Task: estimate the DFT (LDA) result for ordered Sn₀.₅Si₀.₅O₂ in P2₁.
Answer: electron effective mass m* 0.53 m0

Q: What does r2SCAN+D3(BJ) give for sulfur in P3₂21?
A: The theoretical smallest direct gap is 2.319 eV.

Task: estimate the PET-OMat-S (machine-learned potential) result for CsV₂P₂ in I4/mmm.
Answer: elastic modulus C44 19.85 GPa, Poisson's ratio (Hill) 0.258, longitudinal sound velocity vl (polycrystalline) 3.950 km s⁻¹, transverse wave speed cT in a polycrystalline solid 2.257 km s⁻¹ and Debye temperature derived from elastic moduli 259.7 K

Task: estimate the DFT-PBEsol result for Ti₂V₃MoN₆ in P3m1.
Answer: theoretical energy band gap 0.00 eV

Q: What does DFT (LDA) give for YScN₂ in I4₁/amd?
A: The lowest optical phonon frequency at Γ (imaginary shown as negative) is 40.72 1/cm.

Task: estimate the DFT-PBE result for MnZn₄S₅ in P3m1 ([0001]–[1-100] shear strain: +3%).
Answer: net magnetic moment μ 0.50 Bohr magnetons per atom

Q: What does GW (G0W0 from PBE) give for YSc₂InN₄ in P2/m?
A: The theoretical energy band gap is 1.53 eV.

Task: estimate the DFT-PBEsol result for ordered MnSe₀.₅Te₀.₅ in P4/mmm (remark: not the ground state; doubtful: it includes the strain energy of another functional's geometry).
Answer: formation energy per atom 0.01 eV atom⁻¹

Task: estimate the rigid-ion Morse (force field) result for ScAlO3 perovskite in Pnma (-2.4% biaxial strain in the (001) plane).
Answer: volume 9.2 Å³ per atom
In experiments on unstrained ScAlO3 (Pnma), the volume is 9.30 Å³/atom (293 K, diffraction).

Task: estimate the PET-MAD-S 1.6 (machine-learned potential) result for ordered BaZr₀.₅Ti₀.₅O₃ in Amm2 (uniaxial strain ∥ [100]: -0.5%).
Answer: E(ε) − E(0) 0.282 meV atom⁻¹ and applied uniaxial stress (σ > 0 for tension) -1.236 GPa

Q: What does MACE-MPA-0+D3(BJ) (machine-learned potential) give for TlGaSeTe in R3m (remark: without LO-TO splitting)?
A: The maximum zone-center phonon frequency (no LO-TO splitting) is 230 1/cm.

Q: What does DFT-PBE give for IrRuCo₂ in P4/mmm?
A: The volumetric mass density is 13.76 g cm⁻³, the mean NN distance is 2.585 Å, the unit-cell parameter a is 3.716 Å, the c is 3.595 Å and the mean distance d_avg of the 12 nearest atoms from the Ir site is 2.599 Å.

Q: What does PET-OMat-S (machine-learned potential) give for chalcopyrite zinc tin arsenide (P = 6 GPa) (remark: without LO-TO splitting)?
A: The maximum zone-center phonon frequency (no LO-TO splitting) is 265 1/cm.

Task: estimate the DFT-PBEsol result for a sheet of InS (on the lattice of InSe).
Answer: electron affinity χ 3.86 eV

Task: estimate the HSE06@PBE result for 2H-tin disulfide ((0001)-plane biaxial strain: -1.6%).
Answer: theoretical energy band gap 2.15 eV
Measurements on unstrained SnS2 (CdI2 type, P-3m1) find a band gap of 2.21 eV (indirect, optical absorption).

Q: What does DFT-PBEsol give for ordered Ti₃Al₀.₅In₀.₅C in Pmma?
A: The volume is 14.5 Å³ per atom.

Q: What does DFT-PBE give for RbCuTiN₂ in P-4m2 (uniaxial strain ∥ [100]: -3%)?
A: The theoretical energy band gap is 0.80 eV.

Task: estimate the DFT-PBE result for zinc-blende ZnS in F-43m (-1.5% biaxial strain in the (001) plane).
Answer: volume 19.8 Å³ per atom
As measured, unstrained ZnS (F-43m) has a volume of 19.78 Å³/atom (diffraction).

Task: estimate the DFT-PBEsol result for cubic perovskite BaMoO₃.
Answer: unit-cell parameter a 4.011 Å, volumetric mass density 7.236 g cm⁻³, mean NN distance 2.172 Å, d_min(Ba–first shell) 2.836 Å and largest Ba–ligand distance in the first coordination shell 2.836 Å
As measured, it has a = 4.04 Å (perovskite type) and a density of 7.08 g/cm³ (cubic perovskite, theoretical density).

Task: estimate the DFT-PBEsol result for Sc4Ir7Co in C2/m (+1.6% uniaxial strain along [001]).
Answer: unit-cell parameter a 8.768 Å, b 5.156 Å, c 9.118 Å, volumetric mass density 13.67 g cm⁻³, mean NN distance 2.656 Å and d_min(Sc–first shell) 2.934 Å

Q: What does LAK give for BaLaFe2O6 in Fm-3m (spins ferromagnetic) (remark: doubtful: it includes the strain energy of another functional's geometry)?
A: The formation energy per atom is -2.53 eV atom⁻¹.

Q: What does AM05 give for NaBeAs in F-43m (remark: doubtful; without LO-TO splitting)?
A: The maximum zone-center phonon frequency (no LO-TO splitting) is 510 1/cm.

Task: estimate the PW91 result for TaIr in P4/mmm.
Answer: electronic DOS in a window of about ±0.2 eV centered on the Fermi energy 0.745 states/eV per atom and mean magnitude of the group velocity on the Fermi surface 6.281 10⁵ m/s

Task: estimate the DFT-PBE result for Fe4Co3Ni in I4/mmm.
Answer: bulk modulus B 189 GPa

Q: What does rVV10 give for GeIn₃SbSe₇ in P3m1 ((0001)-plane biaxial strain: -0.75%)?
A: The lattice strain perpendicular to the (0001) planes is 0.848 %.

Q: What does DFT-PBE give for HfMoN₂ in P-3m1 (+1.6% (11-20) biaxial strain, out-of-plane dimension fixed)?
A: The electronic DOS in a window of about ±0.2 eV centered on the Fermi energy is 0.292 states/eV per atom, the mean magnitude of the group velocity on the Fermi surface is 3.575 10⁵ m/s, the E(ε) − E(0) is 12.46 meV atom⁻¹ and the mean in-plane normal stress in the tension-positive convention is 11.15 GPa.

Task: estimate the DFT (r2SCAN) result for rhombohedral antimony.
Answer: lowest optical phonon frequency at Γ (imaginary shown as negative) 112.3 1/cm

Task: estimate the LAK result for MoTaN₂ in P6₃/mmc.
Answer: electronic DOS in a window of about ±0.2 eV centered on the Fermi energy 0.335 states/eV per atom

Q: What does DFT (LDA) give for Pb₃HfTi₂O₉ in Cm (remark: without LO-TO splitting)?
A: The maximum zone-center phonon frequency (no LO-TO splitting) is 830 1/cm.

Q: What does DFT (LDA) give for LiMnAs in P4/nmm ((001)-plane biaxial strain: +1%)?
A: The net magnetic moment μ is 0.00 Bohr magnetons per atom.

Task: estimate the MACE-MPA-0 (machine-learned potential) result for ordered Sn₀.₃₁₂₅Ge₀.₆₈₇₅ in Pmm2 (+1.5% (010) biaxial strain, out-of-plane dimension fixed).
Answer: E(ε) − E(0) 4.315 meV atom⁻¹ and mean in-plane normal stress in the tension-positive convention 1.653 GPa

Q: What does PBE+U give for Ca₂PbV₂O₈ in R3m?
A: The volume is 14.1 Å³ per atom.